Pt4SiGe (P-6m2) by PBE (remark: doubtful: it includes the strain energy of another functional's geometry) -> heat of formation -0.26 eV/atom
GeSiO4 (Cmmm), in the SnSiO4 lattice by SevenNet-l3i5 (machine-learned potential) -> wavenumber of the lowest-lying optical phonon at the Brillouin zone centre (negative if imaginary) 147.5 cm-1
SrBaZr2O6 (P4/mmm) by PBE -> unit-cell parameter a 5.949 angstrom, cell length c 4.204 angstrom, density 5.619 g/cm^3, average nearest-neighbor distance ⟨d_NN⟩ 2.275 angstrom
Ti2CuAl (Pmmm) by r2SCAN -> average volume per atom 15.0 A^3/atom
MgHgZnSe3 (P3m1), in the MgHgZnS3 lattice by PBE (remark: doubtful) -> D(E) averaged from about 0.2 eV below to about 0.2 eV above E_F 0.220 states/eV per atom
Ag2AuSn (P3m1) by PET-OMat-S (machine-learned potential) (remark: without LO-TO splitting) -> maximum zone-center phonon frequency (no LO-TO splitting) 148 cm-1
Ca3SnTi2O9 (Cmmm) by MACE-MPA-0 (machine-learned potential) -> heat of formation -2.89 eV/atom
KNaNb2O6 (R3m), +1.2% shear strain between [0001] and [1-100] by PBEsol -> computed energy band gap 2.31 eV
Be12V (I4/mmm) by PBE -> average volume per atom 8.4 A^3/atom
SnZnSe2 (P4mm) by LDA (remark: doubtful: it includes the strain energy of another functional's geometry) -> heat of formation -0.19 eV/atom
Al2SeS (P-3m1), in the Ga2SeS lattice by PBE0@PBE -> computed min. direct gap 3.713 eV
ZrS (P4/nmm) by PBEsol -> average volume per atom 17.3 A^3/atom; vs expt.: volume = 19.88 Å³/atom (diffraction)
TiTaCSi (R3m) by LDA (VWN) -> D(E) averaged from about 0.2 eV below to about 0.2 eV above E_F 0.593 states/eV per atom, ⟨v_F⟩ 4.323 10⁵ m/s
InAlN2 (P3m1) by GW (G0W0@PBE) -> computed energy band gap 1.90 eV; vs expt.: Al0.5In0.5N (alloy, wurtzite, P63mc): optical gap = 2.56 eV (film, sputtered on sapphire, degenerate n-type 10^20-10^21 cm-3, Burstein-Moss shifted)
Ir5Co3Al8 (Amm2), +2% biaxial strain parallel to (100) by LDA -> computed energy band gap 0.00 eV
CsLaCl4 (R-3m), under 1.5 GPa by WC -> average volume per atom 30.9 A^3/atom
Sr (Im-3m) by PBE -> average volume per atom 53.9 A^3/atom; vs expt.: Sr (Fm-3m): volume = 56.32 Å³/atom (diffraction)
zinc-blende SnC (F-43m) by GW (G0W0@PBE) -> computed min. direct gap 1.222 eV
Cu4ClI3 (Cm), under 0.5 GPa by vdW-DF -> orientationally averaged effective hole mass (harmonic average) 0.737 mₑ
GaAlO3 (Pmn2_1), +0.5% biaxial strain parallel to (001) by PBEsol -> unit-cell parameter a 3.076 angstrom, lattice parameter b 4.712 angstrom, cell length c 9.873 angstrom, density 3.358 g/cm^3, average nearest-neighbor distance ⟨d_NN⟩ 1.744 angstrom, minimum distance from Al to its nearest neighbors 1.682 angstrom
ZrVC2 (R-3m), -2.4% [11-20] uniaxial strain by r2SCAN -> D(E) averaged from about 0.2 eV below to about 0.2 eV above E_F 0.428 states/eV per atom, ⟨v_F⟩ 4.196 10⁵ m/s
CoNi3Si8 (Pm-3m), +4.5% shear strain between [001] and [110] by GFN1-xTB (tight binding) -> strain energy per atom 3.118 meV atom⁻¹, shearing stress (τ) 1.615 GPa
Ru2Ni3Si10 (I4/mmm) by LDA -> D(E) averaged from about 0.4 eV below to about 0.4 eV above E_F 0.318 states/eV per atom
CuSn2ZnO4 (P4/nmm), in the CdSn2ZnO4 lattice by r2SCAN+D3(BJ) (remark: doubtful) -> magnetization M 0.04 μB/atom